Simulation summary

Calculations on CoAgInSe3 (#8) with MACE-MPA-0 (machine-learned potential) (remark: not the ground state) yield an atomic volume of 26 Å³/atom. With HSE06, we obtain for α-Ti (P63/mmc) (-0.5% uniaxial strain along [11-20]) an atomic volume of 17 Å³/atom. As measured, unstrained Ti (P63/mmc) has a volume of 17.66 Å³/atom (diffraction). With PET-MAD-S 1.6 (machine-learned potential), we obtain for Cs2PbCl2At2 (I4/mmm) (+2% uniaxial strain along [110]) an atomic volume of 46 Å³/atom. Calculations on CdHgSTe (#6) with r²SCAN yield an atomic volume of 30 Å³/atom.